manganese tungsten oxide in #65, magnetic ordering: ferromagnetic
functional: r2SCAN
density of states within about 0.4 eV of the Fermi level: 0.242 states/eV per atom
spin polarisation near the Fermi level: 55.61 %
largest spin moment on one atom: 3.587 μB
observed: MnWO4 (P2/c): ordered moment 4.6 μB (for Mn, at a low temperature, by neutron powder diffraction, on a polycrystal)

Cu2InGaO4 in #164
functional: SevenNet-l3i5 (machine-learned potential)
bulk modulus: 140 GPa